Simulation summary

formula & symmetry & system & method & remark & result & expt. \\
\hline
Li2AgBiBr6 (lithium silver bismuth bromide) & R3, rhombohedral & +2% (0001) biaxial strain & r²SCAN & - & a-axis length 7.176 Å; lattice parameter c 18.94 Å; ρ 4.778 g/cm³; mean distance to the closest neighbouring atom 2.756 Å; shortest Li–X distance (X in the first shell) 2.679 Å; longest Li–neighbour distance in the first coordination sphere 2.985 Å & - \\
Ti2NiAg & Fm-3m & - & RPA@r2SCAN & - & ΔHf 0.0 eV/atom & - \\
SrLa2S2F4 & I4/mmm, tetragonal & - & GW (G0W0 from HSE06) & - & computed electronic band gap 3.6 eV & - \\
V2NbC2 (vanadium niobium carbide) & C2/c, monoclinic & - & PET-OMat-S (machine-learned potential) & - & GH 106.0 GPa; modulus of elasticity (Hill average) 274.1 GPa; Voigt-Reuss-Hill Poisson ratio ν_VRH 0.294; isotropic aggregate VP 7.534 km/s; isotropic aggregate VS 4.072 km/s; Debye temperature from elastic constants 601.7 K & - \\
intermetallic FeAuBi3 & P2_1/m, monoclinic & - & GGA-PBEsol & without LO-TO splitting & top zone-centre optical mode 246 cm⁻¹ & - \\
intermetallic PdSn2 & Fm-3m, cubic & ε_[001] = +1.5%, uniaxial & PET-OMAD-S (machine-learned potential) & without LO-TO splitting & top zone-centre optical mode 137 cm⁻¹ & - \\
Cs2AgRhF6 (cesium silver rhodium fluoride) & Fm-3m, cubic & - & r²SCAN & - & a-axis length 8.844 Å; ρ 5.671 g/cm³; mean distance to the closest neighbouring atom 2.271 Å & - \\
NbOIBr & P1 & - & DFT-LDA & doubtful & NbOBr2–NbOI2 mixing energy (C2 endmembers as reference) 4.456 meV/atom & - \\
TiVSi (titanium vanadium silicide) & P4/nmm, tetragonal & [100] axis strained by +2%, remaining dimensions unchanged & HSE & - & DOS near EF (about ±0.2 eV) 0.429 states/eV per atom; strain energy 3.123 meV/atom; uniaxial tensile stress (negative in compression) 3.603 GPa & - \\
Ba2Ca2P2O & I4/mmm, tetragonal & - & GGA-PBEsol & - & c13 23.47 GPa; c33 92.86 GPa; c44 23.78 GPa; Voigt-Reuss-Hill Poisson ratio ν_VRH 0.233; isotropic aggregate VP 4.902 km/s; isotropic aggregate VS 2.891 km/s & - \\
TaW2Mo & Imm2 & - & AM05 & - & ΔHf -0.1 eV/atom & - \\
intermetallic MgNi2Al & P4/mmm, tetragonal & [110] axis strained by +2.25%, remaining dimensions unchanged & HSE12s & - & lowest q = 0 optical phonon frequency ν_opt (minus sign if imaginary) 151.3 cm⁻¹ & - \\
ordered PbGe0.5Si0.5 & P3m1, trigonal & - & optB88-vdW & - & DOS near EF (about ±0.2 eV) 0.406 states/eV per atom & - \\
ordered In0.25Ga0.75P0.75As0.25 & Cm, monoclinic & - & r2SCAN+D4 & doubtful: it includes the strain energy of another functional's geometry & ΔHf -0.4 eV/atom & - \\
intermetallic FeRh3Al2 & P4/mmm, tetragonal & - & DFT-LDA & - & DOS near EF (about ±0.2 eV) 0.546 states/eV per atom; spin polarization ratio near the Fermi energy -64.21 %; largest local magnetic moment (spin contribution) 3.025 μ_B & - \\
SrSn2SbAs & C2/m, monoclinic & - & vdW-DF-cx & - & ΔHf -0.5 eV/atom & - \\
Ni6AlAs (nickel aluminum arsenide) & P4/mmm, tetragonal & - & HSE & doubtful: it includes the strain energy of another functional's geometry & ΔHf -0.3 eV/atom & - \\
intermetallic Ta2NbRu & P4/mmm, tetragonal & -0.75% (100) biaxial strain & HSE & - & lowest q = 0 optical phonon frequency ν_opt (minus sign if imaginary) 126.2 cm⁻¹ & - \\
ZrRuCo2C (zirconium ruthenium cobalt carbide) & P4/mmm, tetragonal & - & HISS & - & average volume per atom 12 Å^3/atom & - \\
Sn5SSe3Te & R3m & +0.75% uniaxial strain along [0001] & GGA-PBEsol & - & average volume per atom 27 Å^3/atom & - \\
BaMg2As2O8 & R-3 & - & SevenNet-l3i5 (machine-learned potential) & - & c44 37.40 GPa; Voigt-Reuss-Hill Poisson ratio ν_VRH 0.222; isotropic aggregate VP 5.116 km/s; isotropic aggregate VS 3.059 km/s; Debye temperature from elastic constants 421.5 K & - \\
Ti2SiN & P6_3/mmc, hexagonal & - & PET-MAD-S 1.6 (machine-learned potential) & - & GH 103.8 GPa; modulus of elasticity (Hill average) 258.2 GPa; c11 262.8 GPa; c12 81.65 GPa; c13 137.0 GPa; c33 298.8 GPa & - \\
ScGe (scandium monogermanide) & P2_1/m, monoclinic & - & DFT-LDA & - & DOS near EF (about ±0.4 eV) 0.505 states/eV per atom & - \\
BaAu2O4 (barium gold oxide) & I4_1/a, tetragonal & ε_[001] = +2.4%, uniaxial & r²SCAN & - & ε(0) 10 & - \\
In2Ga5As7 (indium gallium arsenide) & R3m, rhombohedral & - & r²SCAN & - & ρ 5.368 g/cm³; mean distance to the closest neighbouring atom 2.474 Å; a-axis length 4.095 Å; lattice parameter c 70.48 Å; As-site bond length averaged over the 4 nearest neighbours 2.512 Å & - \\
AgCNS & Pnnm, orthorhombic & +0.75% (001) biaxial strain & DD-RSH-CAM & - & computed minimum direct band gap 4.966 eV & - \\
In2S2Te & I4_1md, tetragonal & - & r²SCAN & - & CBM effective mass 0.25 m0 & - \\
Ca2Ga2In & Immm & - & PET-MAD-S 1.6 (machine-learned potential) & - & incompressibility 42 GPa & - \\
intermetallic WNi3In2 & P4/mmm, tetragonal & fixed WNi3Mg2 cell & SevenNet-0 (machine-learned potential) & doubtful: it relaxed to a cell whose proportions differ from the given one's by over 8%; without LO-TO splitting & top zone-centre optical mode 231 cm⁻¹ & - \\
AsTe2 & C2/m, monoclinic & - & r2SCAN+D3(BJ) & - & ρ 5.911 g/cm³; mean distance to the closest neighbouring atom 2.671 Å; a-axis length 17.38 Å; b 4.124 Å; lattice parameter c 13.03 Å; angle between the a and c axes of the conventional cell 127.4 deg & - \\
2H-molybdenum(IV) telluride & P6_3/mmc, hexagonal & ε_[0001] = -1.5%, uniaxial & DFT-LDA & - & average volume per atom 23 Å^3/atom & unstrained MoTe2 (P63/mmc): volume 24.96 Å³/atom (diffraction) \\
intermetallic FePt2Hg & P4/mmm, tetragonal & - & r²SCAN & - & total magnetic moment per atom 1.0 μ_B/atom & - \\